* SnTi2(001) surface (Pnma), film thickness 17.1 Å: SG4 calculated band gap 0.0 eV
* Ga2PAs (Pmc21): HSE06 calculated band gap 1.8 eV [experimental value: Ga2PAs (alloy, F-43m): band gap 2.0 eV (300 K)]
* CoPTe(100) surface (Pmn21), film thickness 5.4 Å: HSE06 (remark: doubtful) calculated band gap 0.5 eV
* HgK2Te2(001) surface (C2/m), film thickness 8.4 Å: r2SCAN calculated band gap 2.3 eV
* Hf2Zr3Rh3 (Immm), (100) surface, 8.5 Å film: HSEsol calculated band gap 0.0 eV
* Os7Ru2As6 (R3): LDA calculated band gap 0.0 eV
* I2KTl(11-20) surface (R-3m), film thickness 12.3 Å: HSE06 calculated band gap 3.6 eV
* Ba2NiCu (R3m), (11-20) surface, 6.4 Å film: HSE06 calculated band gap 0.0 eV